Compound  Symmetry  System  Theory  Remark  Calculated E_gap [eV]  expt.
SrCaO2  P-6m2  on the lattice of BaCaO2  GW (G0W0@PBE)  -  4.13  -
NaAlI4 (sodium tetraiodoaluminate)  -  2D sheet  PBE0@PBE  -  3.41  -
PbHfTa2Se8  Cm  on the lattice of PbTiTa2Se8  HSE06  doubtful: the step to a band edge, which was taken from another method's bands, may not hold here  0.35  -
In2GaPAs2  P3m1  +1% uniaxial strain along [0001]  r²SCAN  -  0.25  -
trigonal ordered Ga0.5Al0.5N  #156  +1.5% biaxial strain in the (0001) plane, other dimensions held  PBEsol  -  2.46  -
high quartz (silica)  -  +3% uniaxial strain along [0001]  GW (G0W0@PBE)  -  8.64  unstrained SiO2 (amorphous, fused silica): band gap 9.0 eV (298 K)
cubic SnAuLu  #216  at 3 GPa  PW91  -  0.00  -
monoclinic ZrSiO4 (zirconium silicate)  #4  on the lattice of ZrTiO4  PBE  -  4.17  unstrained ZrSiO4 (amorphous): band gap 6.0 eV
ZnCdTe2  R3m  -  PBE+D3(BJ)  doubtful: the gap is so narrow that the bands may be crossed or inverted  0.05  -
zinc-blende aluminum phosphide  #216  -0.75% uniaxial strain along [001]  GW (G0W0@PBE)  -  2.21  unstrained AlP (zincblende, F-43m): band gap 2.45 eV (298 K, indirect)
cubic ordered In0.75Ga0.25As  #215  on the lattice of In3GaSb4  r2SCAN+rVV10  -  0.00  unstrained In0.75Ga0.25As (alloy, F-43m): band gap 0.57 eV (13 K, photoluminescence)
hexagonal NbZrN2  #187  -  LDA  -  0.00  -